Relaxed structures from a DFT study of interstitial Ru in Bi2Te3 (R-3m)

They can include metastable forms and reference structures, such as a clean host or a free molecule. Learned potentials proposed many of the starting structures, and made any amorphous part.

A periodic cell (Bi20RuTe30, charge +2, net moment 2 μB), relaxed in HSE06:
51
Lattice="-10.9873 3.8061 0 -2.1975 6.3435 -10.4599 -2.1975 -8.8809 -10.4599" pbc="T T T"
Te -4.417 -2.515 -20.886
Bi -13.168 -0.027 -18.881
Bi -8.745 -0.032 -18.804
Te -13.21 2.507 -17.18
Te -10.987 -1.282 -17.113
Te -6.606 -1.34 -17.106
Te -13.177 -2.524 -14.271
Te -8.796 -2.474 -14.27
Te -4.38 -2.458 -14.272
Te -10.986 1.317 -14.302
Te -13.13 5.097 -14.257
Te -6.586 1.436 -14.17
Te -8.606 5.017 -14.232
Bi -6.598 -3.748 -12.562
Bi -13.22 0.019 -12.597
Bi -8.859 0.006 -12.551
Bi -10.963 3.751 -12.568
Bi -10.996 -3.779 -12.505
Bi -4.356 0.029 -12.508
Bi -13.122 7.516 -12.504
Bi -6.56 3.841 -12.275
Te -4.404 -5.145 -10.565
Te -8.759 -5.098 -10.498
Te -6.631 -1.232 -10.536
Te -13.139 2.549 -10.549
Te -10.997 6.343 -10.485
Te -10.972 -1.267 -10.441
Te -8.831 2.526 -10.379
Te -4.349 2.503 -10.392
Te -6.575 6.415 -10.361
Bi -4.42 -2.57 -8.65
Bi -2.252 -6.466 -8.454
Bi -8.846 -2.442 -8.423
Bi -6.626 1.243 -8.418
Bi -11.011 1.326 -8.359
Bi -2.119 1.265 -8.379
Bi -4.381 5.019 -8.363
Bi -8.75 5.057 -8.33
Te -4.395 -0.164 -6.758
Te -2.379 -3.747 -6.69
Te -8.84 -0.018 -6.672
Te -6.601 3.729 -6.653
Te -2.183 3.742 -6.658
Te -6.479 -3.707 -6.649
Te -10.984 3.761 -6.623
Ru -4.394 -2.53 -5.236
Te -2.304 -1.369 -3.816
Te -4.375 2.61 -3.817
Te -8.757 2.567 -3.745
Bi -2.235 1.299 -2.122
Bi -6.53 1.392 -2.012

A periodic cell (Bi20RuTe30, charge +2), relaxed in HSE06:
51
Lattice="-10.9873 3.8061 0 -2.1975 6.3435 -10.4599 -2.1975 -8.8809 -10.4599" pbc="T T T"
Te -4.418 -2.503 -20.878
Bi -13.166 -0.027 -18.889
Bi -8.738 -0.03 -18.819
Te -13.193 2.511 -17.187
Te -10.987 -1.279 -17.115
Te -6.6 -1.346 -17.124
Te -13.177 -2.527 -14.27
Te -8.796 -2.47 -14.271
Te -4.374 -2.456 -14.271
Te -10.985 1.314 -14.306
Te -8.602 5.03 -14.27
Te -13.115 5.098 -14.271
Te -6.562 1.472 -14.247
Bi -6.594 -3.738 -12.557
Bi -13.225 0.017 -12.601
Bi -8.854 0.023 -12.561
Bi -10.942 3.751 -12.585
Bi -10.998 -3.778 -12.496
Bi -4.327 0.056 -12.504
Bi -13.143 7.513 -12.511
Bi -6.572 3.843 -12.346
Te -4.403 -5.142 -10.56
Te -13.151 2.566 -10.563
Te -8.76 -5.108 -10.507
Te -10.945 -1.269 -10.454
Te -6.607 -1.223 -10.541
Te -11.023 6.345 -10.473
Te -8.818 2.511 -10.363
Te -4.374 2.493 -10.386
Te -6.577 6.412 -10.366
Bi -4.408 -2.571 -8.578
Bi -2.252 -6.457 -8.456
Bi -8.824 -2.438 -8.415
Bi -6.656 1.214 -8.422
Bi -2.125 1.249 -8.367
Bi -4.386 5.008 -8.369
Bi -11.03 1.324 -8.341
Bi -8.743 5.06 -8.325
Te -2.381 -3.761 -6.653
Te -4.418 -0.198 -6.68
Te -8.855 -0.022 -6.655
Te -6.607 3.726 -6.656
Te -2.184 3.74 -6.655
Te -6.467 -3.717 -6.623
Te -10.983 3.763 -6.621
Ru -4.393 -2.534 -5.235
Te -2.316 -1.36 -3.844
Te -4.38 2.617 -3.801
Te -8.775 2.564 -3.74
Bi -2.243 1.298 -2.108
Bi -6.531 1.384 -2.011

A periodic cell (Bi20RuTe30, charge +3, net moment 1 μB), relaxed in DD-RSH-CAM:
51
Lattice="-10.9873 3.8061 0 -2.1975 6.3435 -10.4599 -2.1975 -8.8809 -10.4599" pbc="T T T"
Bi -13.163 -0.009 -18.88
Bi -8.745 -0.011 -18.801
Te -13.201 2.53 -17.172
Te -10.989 -1.257 -17.078
Te -6.603 -1.325 -17.094
Te -11.003 1.334 -14.363
Te -13.176 -2.508 -14.322
Te -8.801 -2.445 -14.321
Te -4.381 -2.424 -14.323
Te -8.591 5.043 -14.256
Te -13.109 5.117 -14.297
Te -6.568 1.519 -14.215
Bi -13.244 0.032 -12.654
Bi -6.598 -3.713 -12.601
Bi -8.895 0.028 -12.587
Bi -10.964 3.758 -12.616
Bi -11.002 -3.758 -12.521
Bi -4.304 0.055 -12.504
Bi -13.102 7.526 -12.497
Bi -6.552 3.876 -12.26
Te -4.41 -5.137 -10.588
Te -6.625 -1.198 -10.568
Te -13.142 2.581 -10.585
Te -8.76 -5.081 -10.513
Te -10.962 -1.237 -10.468
Te -11.007 6.353 -10.475
Te -2.221 -8.836 -10.429
Te -8.827 2.535 -10.356
Te -4.357 2.509 -10.375
Te -6.57 6.446 -10.355
Bi -4.429 -2.561 -8.68
Bi -2.262 -6.46 -8.465
Bi -8.869 -2.41 -8.447
Bi -6.676 1.254 -8.44
Bi -2.086 1.281 -8.358
Bi -11.002 1.359 -8.329
Bi -4.383 5.022 -8.34
Bi -8.724 5.084 -8.289
Te -2.39 -3.733 -6.687
Te -4.412 -0.21 -6.725
Te -6.484 -3.68 -6.642
Te -8.859 -0.002 -6.647
Te -6.6 3.734 -6.619
Te -10.966 3.781 -6.581
Te -2.18 3.753 -6.622
Ru -4.393 -2.521 -5.24
Te -2.302 -1.357 -3.841
Te -8.766 2.585 -3.769
Te -4.378 2.634 -3.845
Bi -2.235 1.323 -2.136
Bi -6.521 1.427 -2.014

A periodic cell (Bi20RuTe30, charge +2), relaxed in DD-RSH-CAM with forces of up to 0.21 eV/Å left:
51
Lattice="-10.9873 3.8061 0 -2.1975 6.3435 -10.4599 -2.1975 -8.8809 -10.4599" pbc="T T T"
Te -4.392 -2.506 -20.87
Bi -8.733 -0.102 -18.885
Bi -13.149 -0.039 -18.869
Te -6.591 -1.387 -17.123
Te -10.967 -1.307 -17.098
Te -13.179 2.495 -17.139
Te -6.541 1.344 -14.361
Te -13.145 -2.519 -14.301
Te -8.77 -2.478 -14.304
Te -4.348 -2.468 -14.3
Te -10.952 1.33 -14.337
Te -13.119 5.11 -14.301
Bi -6.564 -3.747 -12.586
Bi -13.185 0.021 -12.619
Bi -8.825 0.015 -12.574
Bi -10.941 3.77 -12.601
Bi -6.578 3.822 -12.556
Bi -10.975 -3.777 -12.517
Bi -4.323 0.049 -12.497
Bi -13.143 7.532 -12.533
Te -4.377 -5.15 -10.566
Te -13.144 2.555 -10.572
Te -8.742 -5.112 -10.494
Te -6.6 -1.237 -10.541
Te -11.008 6.34 -10.459
Te -10.922 -1.281 -10.45
Te -8.807 2.5 -10.386
Te -4.377 2.487 -10.434
Te -6.553 6.39 -10.388
Bi -4.405 -2.575 -8.587
Bi -2.222 -6.461 -8.431
Bi -8.798 -2.456 -8.367
Bi -6.645 1.224 -8.45
Bi -2.114 1.249 -8.394
Bi -10.996 1.312 -8.389
Bi -4.371 4.989 -8.361
Bi -8.742 5.046 -8.32
Te -4.404 -0.228 -6.684
Te -8.845 -0.008 -6.651
Te -6.437 -3.733 -6.593
Te -2.381 -3.748 -6.634
Te -6.596 3.707 -6.641
Te -2.178 3.713 -6.634
Te -10.963 3.751 -6.631
Ru -4.396 -2.545 -5.106
Te -2.237 -1.311 -3.89
Te -6.476 -1.248 -3.891
Te -8.751 2.57 -3.766
Te -4.36 2.602 -3.817
Bi -2.201 1.318 -2.085
Bi -6.521 1.387 -2.004

A periodic cell (Bi20RuTe30, charge +1, net moment 1 μB), relaxed in DD-RSH-CAM:
51
Lattice="-10.9873 3.8061 0 -2.1975 6.3435 -10.4599 -2.1975 -8.8809 -10.4599" pbc="T T T"
Bi -8.732 -0.097 -18.886
Bi -13.158 -0.036 -18.875
Te -6.591 -1.376 -17.121
Te -10.975 -1.307 -17.116
Te -13.185 2.492 -17.138
Te -6.549 1.282 -14.353
Te -13.146 -2.52 -14.289
Te -8.765 -2.483 -14.287
Te -4.347 -2.474 -14.289
Te -10.932 1.338 -14.314
Te -13.131 5.115 -14.291
Bi -6.568 -3.766 -12.564
Bi -13.167 0.027 -12.595
Bi -8.805 0.004 -12.556
Bi -10.928 3.797 -12.58
Bi -6.599 3.794 -12.602
Bi -10.972 -3.786 -12.513
Bi -4.351 0.033 -12.518
Bi -13.157 7.545 -12.53
Te -4.37 -5.135 -10.553
Te -8.748 -5.096 -10.487
Te -6.605 -1.244 -10.516
Te -13.145 2.543 -10.547
Te -10.995 6.35 -10.482
Te -2.198 -8.854 -10.433
Te -10.929 -1.286 -10.438
Te -8.803 2.517 -10.406
Te -4.373 2.498 -10.449
Te -6.559 6.388 -10.395
Bi -4.397 -2.572 -8.559
Bi -2.206 -6.438 -8.417
Bi -8.775 -2.469 -8.364
Bi -6.6 1.233 -8.434
Bi -2.16 1.245 -8.406
Bi -10.991 1.295 -8.405
Bi -4.371 5.009 -8.384
Bi -8.761 5.038 -8.35
Te -4.389 -0.186 -6.688
Te -8.825 -0.011 -6.659
Te -10.98 3.748 -6.651
Te -6.595 3.725 -6.654
Te -2.186 3.719 -6.652
Te -2.366 -3.756 -6.643
Te -6.436 -3.746 -6.57
Ru -4.392 -2.57 -5.061
Te -2.227 -1.292 -3.897
Te -6.51 -1.223 -3.899
Te -8.747 2.571 -3.771
Te -4.356 2.606 -3.826
Bi -2.204 1.309 -2.09
Bi -6.534 1.363 -2.022

A periodic cell (Bi20RuTe30, net moment 2 μB), relaxed in DD-RSH-CAM:
51
Lattice="-10.9873 3.8061 0 -2.1975 6.3435 -10.4599 -2.1975 -8.8809 -10.4599" pbc="T T T"
Bi -13.18 -0.024 -18.87
Bi -8.762 -0.046 -18.871
Te -10.994 -1.296 -17.112
Te -6.609 -1.334 -17.114
Te -13.206 2.49 -17.135
Te -8.778 2.508 -17.009
Te -13.173 -2.508 -14.273
Te -8.77 -2.474 -14.274
Te -4.365 -2.474 -14.263
Te -10.975 1.323 -14.273
Te -6.559 1.322 -14.343
Te -13.149 5.121 -14.268
Bi -6.582 3.833 -12.613
Bi -10.986 -3.781 -12.516
Bi -6.584 -3.77 -12.528
Bi -13.179 0.012 -12.547
Bi -8.789 0.02 -12.529
Bi -4.372 0.034 -12.505
Bi -10.995 3.805 -12.516
Bi -13.197 7.615 -12.549
Te -2.197 -8.866 -10.451
Te -8.785 -5.089 -10.477
Te -4.394 -5.095 -10.5
Te -10.96 -1.275 -10.457
Te -6.593 -1.258 -10.473
Te -13.181 2.543 -10.496
Te -4.386 2.528 -10.452
Te -11.008 6.352 -10.472
Te -8.785 2.534 -10.429
Te -6.588 6.364 -10.428
Bi -2.209 -6.398 -8.414
Bi -8.772 -2.539 -8.383
Bi -6.609 1.234 -8.421
Bi -2.191 1.25 -8.395
Bi -10.976 1.27 -8.405
Bi -4.399 5.04 -8.397
Bi -8.791 5.066 -8.381
Bi -4.393 -2.562 -8.294
Te -8.818 -0.048 -6.658
Te -6.618 3.745 -6.665
Te -2.211 3.746 -6.653
Te -10.996 3.752 -6.651
Te -2.217 -3.847 -6.612
Te -4.422 -0.035 -6.576
Ru -4.388 -2.536 -5.253
Te -2.209 -1.243 -3.92
Te -6.554 -1.236 -3.849
Te -8.764 2.586 -3.794
Te -4.372 2.605 -3.812
Bi -6.576 1.323 -2.056
Bi -2.22 1.319 -2.054

A periodic cell (Bi20RuTe30, charge -1, net moment 1 μB), relaxed in DD-RSH-CAM:
51
Lattice="-10.9873 3.8061 0 -2.1975 6.3435 -10.4599 -2.1975 -8.8809 -10.4599" pbc="T T T"
Bi -13.188 -0.059 -18.875
Bi -8.763 0.051 -18.882
Te -10.983 -1.305 -17.155
Te -6.606 -1.309 -17.16
Te -13.226 2.49 -17.19
Te -13.156 -2.476 -14.301
Te -8.772 -2.495 -14.303
Te -4.402 -2.472 -14.325
Te -10.954 1.329 -14.314
Te -6.625 1.321 -14.273
Te -13.147 5.11 -14.305
Te -8.759 5.119 -14.248
Bi -4.417 0.013 -12.55
Bi -13.184 0.072 -12.587
Bi -13.176 7.579 -12.588
Bi -6.589 -3.787 -12.549
Bi -10.981 -3.722 -12.501
Bi -8.791 -0.022 -12.546
Bi -10.954 3.804 -12.545
Bi -6.624 3.765 -12.426
Te -2.247 -1.266 -10.57
Te -2.197 -8.862 -10.46
Te -8.788 -5.051 -10.474
Te -4.39 -5.054 -10.532
Te -6.585 -1.261 -10.498
Te -11.013 -1.245 -10.509
Te -8.822 2.506 -10.453
Te -4.387 2.514 -10.478
Te -10.996 6.334 -10.489
Te -6.576 6.329 -10.437
Bi -2.196 -6.44 -8.541
Bi -6.657 1.216 -8.469
Bi -8.784 -2.502 -8.401
Bi -4.391 5.015 -8.374
Bi -8.767 5.081 -8.447
Bi -2.189 1.077 -8.261
Bi -11.251 1.35 -8.252
Bi -4.155 -2.458 -8.242
Te -6.584 -3.804 -6.683
Te -8.867 -0.005 -6.673
Te -6.63 3.737 -6.702
Te -2.193 3.737 -6.652
Ru -2.116 -1.301 -6.469
Te -4.448 0.051 -6.451
Te -2.236 -4.013 -6.431
Te -10.901 3.892 -6.36
Te -2.236 -1.256 -3.802
Te -8.747 2.565 -3.784
Te -4.376 2.59 -3.806
Bi -2.187 1.357 -2.066
Bi -6.606 1.269 -2.033

A periodic cell (Bi20RuTe30, charge -2), relaxed in DD-RSH-CAM with forces of up to 0.10 eV/Å left:
51
Lattice="-10.9873 3.8061 0 -2.1975 6.3435 -10.4599 -2.1975 -8.8809 -10.4599" pbc="T T T"
Bi -13.214 -0.054 -18.881
Bi -8.757 0.056 -18.885
Te -10.991 -1.304 -17.177
Te -6.608 -1.309 -17.153
Te -13.222 2.494 -17.186
Te -13.15 -2.497 -14.307
Te -8.775 -2.501 -14.288
Te -4.402 -2.478 -14.326
Te -10.958 1.322 -14.312
Te -6.626 1.309 -14.28
Te -13.15 5.115 -14.294
Te -8.763 5.11 -14.257
Bi -13.184 0.058 -12.587
Bi -13.191 7.616 -12.58
Bi -6.582 -3.788 -12.544
Bi -10.988 -3.721 -12.484
Bi -8.784 -0.015 -12.535
Bi -4.402 0.015 -12.546
Bi -10.954 3.804 -12.538
Bi -6.607 3.763 -12.443
Te -2.247 -1.273 -10.588
Te -2.198 -8.859 -10.458
Te -8.787 -5.057 -10.472
Te -4.381 -5.058 -10.533
Te -6.604 -1.257 -10.516
Te -11.01 -1.239 -10.506
Te -8.796 2.526 -10.486
Te -4.391 2.51 -10.495
Te -11.003 6.344 -10.511
Te -6.565 6.332 -10.443
Bi -2.183 -6.34 -8.467
Bi -6.647 1.227 -8.47
Bi -8.794 5.1 -8.472
Bi -8.776 -2.496 -8.393
Bi -4.375 5.03 -8.381
Bi -4.165 -2.423 -8.221
Bi -2.194 0.994 -8.207
Bi -11.232 1.407 -8.218
Te -6.591 -3.823 -6.674
Te -8.859 -0.011 -6.667
Te -6.64 3.749 -6.729
Te -2.193 3.723 -6.65
Ru -2.151 -1.343 -6.501
Te -2.24 -3.991 -6.358
Te -4.476 0.008 -6.449
Te -10.865 3.814 -6.413
Te -2.232 -1.237 -3.856
Te -8.742 2.568 -3.779
Te -4.371 2.586 -3.803
Bi -2.185 1.335 -2.067
Bi -6.616 1.264 -2.037

A periodic cell (Bi20RuTe30, charge +2, net moment 2 μB), relaxed in DD-RSH-CAM with forces of up to 0.12 eV/Å left:
51
Lattice="-10.9873 3.8061 0 -2.1975 6.3435 -10.4599 -2.1975 -8.8809 -10.4599" pbc="T T T"
Te -4.416 -2.518 -20.884
Bi -13.168 -0.027 -18.871
Bi -8.75 -0.033 -18.8
Te -13.212 2.502 -17.152
Te -10.989 -1.285 -17.084
Te -6.609 -1.342 -17.082
Te -13.174 -2.522 -14.3
Te -8.792 -2.472 -14.298
Te -4.378 -2.455 -14.3
Te -10.983 1.323 -14.327
Te -13.132 5.101 -14.282
Te -6.582 1.423 -14.175
Te -8.613 5.03 -14.242
Bi -6.595 -3.749 -12.572
Bi -13.218 0.018 -12.608
Bi -8.861 0.004 -12.556
Bi -10.964 3.755 -12.574
Bi -10.994 -3.778 -12.514
Bi -4.35 0.023 -12.512
Bi -13.118 7.519 -12.509
Bi -6.561 3.839 -12.277
Te -4.404 -5.143 -10.564
Te -8.759 -5.094 -10.5
Te -6.634 -1.232 -10.536
Te -13.137 2.546 -10.547
Te -10.987 6.343 -10.482
Te -10.982 -1.267 -10.444
Te -8.832 2.53 -10.381
Te -4.346 2.502 -10.392
Te -6.576 6.412 -10.362
Bi -4.42 -2.568 -8.648
Bi -2.253 -6.467 -8.447
Bi -8.85 -2.444 -8.418
Bi -6.632 1.249 -8.414
Bi -11.009 1.322 -8.352
Bi -2.117 1.268 -8.373
Bi -4.386 5.02 -8.353
Bi -8.751 5.058 -8.32
Te -4.399 -0.151 -6.753
Te -2.37 -3.757 -6.679
Te -6.498 -3.716 -6.641
Te -8.838 -0.023 -6.647
Te -6.604 3.725 -6.625
Te -2.187 3.741 -6.63
Te -10.987 3.755 -6.599
Ru -4.395 -2.53 -5.236
Te -2.284 -1.36 -3.824
Te -8.755 2.572 -3.773
Te -4.371 2.611 -3.842
Bi -2.231 1.3 -2.127
Bi -6.53 1.394 -2.019

A periodic cell (Bi20RuTe30, charge +2), relaxed in DD-RSH-CAM:
51
Lattice="-10.9873 3.8061 0 -2.1975 6.3435 -10.4599 -2.1975 -8.8809 -10.4599" pbc="T T T"
Te -4.419 -2.511 -20.882
Bi -13.169 -0.028 -18.879
Bi -8.744 -0.027 -18.813
Te -13.198 2.506 -17.157
Te -10.991 -1.282 -17.088
Te -6.606 -1.347 -17.097
Te -13.174 -2.523 -14.297
Te -8.794 -2.466 -14.299
Te -4.373 -2.45 -14.301
Te -10.982 1.323 -14.332
Te -6.564 1.461 -14.254
Te -13.119 5.104 -14.298
Bi -6.592 -3.74 -12.57
Bi -13.22 0.02 -12.611
Bi -8.856 0.023 -12.567
Bi -10.943 3.761 -12.591
Bi -10.995 -3.777 -12.507
Bi -4.329 0.053 -12.513
Bi -13.144 7.522 -12.519
Bi -6.574 3.841 -12.334
Te -4.404 -5.138 -10.559
Te -13.15 2.561 -10.558
Te -8.758 -5.1 -10.504
Te -10.958 -1.268 -10.455
Te -6.61 -1.225 -10.54
Te -11.01 6.345 -10.471
Te -8.819 2.515 -10.369
Te -4.371 2.495 -10.388
Te -6.577 6.408 -10.367
Bi -4.407 -2.57 -8.591
Bi -2.253 -6.453 -8.449
Bi -8.824 -2.447 -8.407
Bi -6.653 1.217 -8.413
Bi -2.123 1.248 -8.36
Bi -4.389 5.01 -8.355
Bi -11.028 1.314 -8.335
Bi -8.748 5.057 -8.315
Te -4.416 -0.188 -6.672
Te -2.377 -3.772 -6.643
Te -6.478 -3.723 -6.613
Te -8.85 -0.027 -6.629
Te -6.608 3.72 -6.625
Te -2.186 3.735 -6.627
Te -10.987 3.754 -6.595
Ru -4.394 -2.534 -5.234
Te -2.305 -1.353 -3.854
Te -6.408 -1.3 -3.821
Te -8.77 2.57 -3.769
Te -4.375 2.617 -3.829
Bi -2.237 1.295 -2.114
Bi -6.53 1.381 -2.018

A periodic cell (Bi20RuTe30, charge +1, net moment 3 μB), relaxed in DD-RSH-CAM:
51
Lattice="-10.9873 3.8061 0 -2.1975 6.3435 -10.4599 -2.1975 -8.8809 -10.4599" pbc="T T T"
Te -4.395 -2.535 -20.905
Bi -13.173 -0.02 -18.874
Bi -8.767 -0.02 -18.827
Te -10.994 -1.292 -17.092
Te -6.61 -1.315 -17.087
Te -13.214 2.503 -17.141
Te -13.172 -2.512 -14.294
Te -8.789 -2.476 -14.29
Te -4.378 -2.467 -14.294
Te -10.982 1.325 -14.315
Te -13.141 5.124 -14.278
Te -6.583 1.384 -14.205
Te -8.697 5.077 -14.214
Bi -6.596 -3.768 -12.559
Bi -13.201 0.011 -12.579
Bi -10.987 3.794 -12.554
Bi -10.993 -3.784 -12.511
Bi -8.851 0.012 -12.546
Bi -4.351 0.022 -12.517
Bi -13.139 7.586 -12.5
Bi -6.563 3.838 -12.327
Te -8.782 -5.076 -10.48
Te -4.398 -5.114 -10.531
Te -10.999 -1.262 -10.464
Te -6.624 -1.245 -10.517
Te -13.163 2.54 -10.514
Te -10.97 6.338 -10.462
Te -8.807 2.536 -10.412
Te -4.357 2.515 -10.41
Te -6.582 6.383 -10.394
Bi -4.418 -2.569 -8.599
Bi -2.231 -6.419 -8.431
Bi -8.83 -2.509 -8.427
Bi -6.631 1.247 -8.409
Bi -10.982 1.281 -8.372
Bi -2.129 1.258 -8.38
Bi -4.385 5.039 -8.366
Bi -8.767 5.065 -8.347
Te -6.571 -3.774 -6.665
Te -2.284 -3.807 -6.713
Te -4.4 -0.114 -6.723
Te -8.827 -0.047 -6.648
Te -6.603 3.735 -6.633
Te -2.192 3.746 -6.636
Te -10.987 3.75 -6.612
Ru -4.394 -2.535 -5.234
Te -2.214 -1.298 -3.8
Te -8.754 2.574 -3.785
Te -4.368 2.586 -3.838
Bi -2.212 1.29 -2.098
Bi -6.551 1.345 -2.036

A periodic cell (Bi20RuTe30, charge +1, net moment 3 μB), relaxed in HSE06:
51
Lattice="-10.9873 3.8061 0 -2.1975 6.3435 -10.4599 -2.1975 -8.8809 -10.4599" pbc="T T T"
Te -4.397 -2.531 -20.905
Bi -13.172 -0.022 -18.884
Bi -8.765 -0.011 -18.831
Te -13.213 2.506 -17.173
Te -10.989 -1.289 -17.126
Te -6.61 -1.314 -17.118
Te -13.176 -2.516 -14.26
Te -8.79 -2.479 -14.258
Te -4.378 -2.468 -14.26
Te -10.987 1.323 -14.284
Te -13.143 5.119 -14.252
Te -6.585 1.4 -14.201
Te -8.69 5.058 -14.213
Bi -13.201 0.009 -12.565
Bi -10.994 -3.783 -12.502
Bi -6.597 -3.768 -12.549
Bi -8.849 0.016 -12.542
Bi -4.358 0.03 -12.512
Bi -10.984 3.797 -12.548
Bi -13.149 7.588 -12.498
Bi -6.562 3.845 -12.323
Te -8.781 -5.08 -10.481
Te -4.401 -5.116 -10.532
Te -10.991 -1.261 -10.462
Te -6.621 -1.245 -10.515
Te -13.168 2.543 -10.513
Te -10.977 6.338 -10.464
Te -8.802 2.533 -10.414
Te -4.36 2.516 -10.411
Te -6.58 6.386 -10.393
Bi -4.418 -2.574 -8.602
Bi -2.232 -6.408 -8.436
Bi -8.819 -2.513 -8.428
Bi -6.623 1.241 -8.413
Bi -10.986 1.28 -8.378
Bi -2.131 1.254 -8.386
Bi -4.382 5.038 -8.377
Bi -8.768 5.066 -8.361
Te -6.553 -3.763 -6.668
Te -2.292 -3.789 -6.713
Te -4.396 -0.128 -6.725
Te -8.826 -0.042 -6.676
Te -6.601 3.74 -6.666
Te -2.19 3.747 -6.667
Te -10.982 3.754 -6.642
Ru -4.393 -2.535 -5.234
Te -2.23 -1.31 -3.798
Te -8.755 2.569 -3.753
Te -4.371 2.584 -3.807
Bi -2.216 1.281 -2.095
Bi -6.551 1.334 -2.031
